Simulation summary

At the rSCAN level, ordered PbZr0.5Ti0.5O3 [P4mm] (remark: doubtful: it includes the strain energy of another functional's geometry) shows a formation energy of -2.70 eV per atom.
At the PBEsol+D3(BJ) level, Na2LiTe3 [Cmcm] shows a volume of 27.2 Å³ per atom.
At the MACE-MPA-0 (machine-learned potential) level, rock salt ThN [Fm-3m] shows a shear modulus (Hill average) of 82.08 GPa, a Young's modulus (Hill average) of 212.1 GPa, an elastic constant C11 of 292.2 GPa, an elastic constant C12 of 109.1 GPa, an elastic constant C44 of 76.30 GPa and a Poisson's ratio (Hill average) of 0.292.
At the DFT (r2SCAN) level, Ce3ZrO8 [P4/mmm] (remark: doubtful) shows a mean electron effective mass of 3.31 electron masses.
At the DFT (r2SCAN) level, ordered Ge0.125Si0.875 [R3] (+1.6% isotropic strain within the (0001) plane) shows an energy relative to the unstrained cell of 5.861 meV/atom and a mean in-plane stress, positive in tension of 3.079 GPa.
According to DFT (PBE), rutile TiO2 (-1.5% isotropic strain within the (001) plane) (remark: without LO-TO splitting) has a highest zone-center phonon frequency of 804 cm⁻¹. Experimentally, unstrained TiO2 (rutile, P42/mnm) has a highest zone-centre phonon of 826 cm⁻¹ (Raman-active B2g mode).
According to r2SCAN+D3(BJ), KI [Fm-3m] (at 4.5 GPa) has a hole mass (harmonic mean over directions) of 0.791 m_e.
At the DFT (PBEsol) level, HfSn3O8 [Amm2] shows a density of 8.111 g/cm³, a mean distance to the nearest neighbour of 2.032 Å, a lattice constant a of 3.518 Å, a lattice constant b of 7.221 Å, a lattice constant c of 10.68 Å and a mean distance from the Sn site to its 4 nearest neighbours of 2.043 Å.
At the LAK level, KBiTi2O6 [Amm2] (remark: doubtful: it includes the strain energy of another functional's geometry) shows a formation energy of -2.74 eV per atom.
According to SevenNet-l3i5+D3(BJ) (machine-learned potential), SbScSe2Te [R3m] has a lowest optical phonon at the zone centre (negative if imaginary) of 46.38 cm⁻¹.
According to DFT (PBEsol), half-Heusler LuNiBi [F-43m] (-1.5% biaxial strain in the (001) plane) has an energy relative to the unstrained cell of 7.024 meV/atom and a mean in-plane stress, positive in tension of -3.416 GPa.
According to PBE0, CuInF4 [C2/m] (-1.6% isotropic strain within the (001) plane) (remark: doubtful: the step to a band edge, which was taken from another method's bands, may not hold here) has a calculated smallest direct gap of 1.589 eV.
According to DFT (PBEsol), ordered Sn0.75Si0.25O2 [P2/m] (external pressure of 10 GPa) has a volume of 10.6 Å³ per atom.
At the DFT (r2SCAN) level, WHfSi2 [P-6m2] (lattice parameters set to WTiSi2 values) (remark: without LO-TO splitting) shows a highest zone-center phonon frequency of 450 cm⁻¹.
According to DFT (PBE), ordered Cd0.25Zn0.75Te [Amm2] (under uniaxial strain of +2.4% in the [001] direction) has a longest distance from Zn to its first shell of neighbours of 2.721 Å and a mean transverse strain of -0.837 %.
At the DFT (r2SCAN) level, tetragonal Mo2B [I4/mcm] (-1% isotropic strain within the (001) plane) shows a volume of 12.0 Å³ per atom. As measured, unstrained Mo2B (I4/mcm) has a volume of 12.15 Å³/atom (diffraction).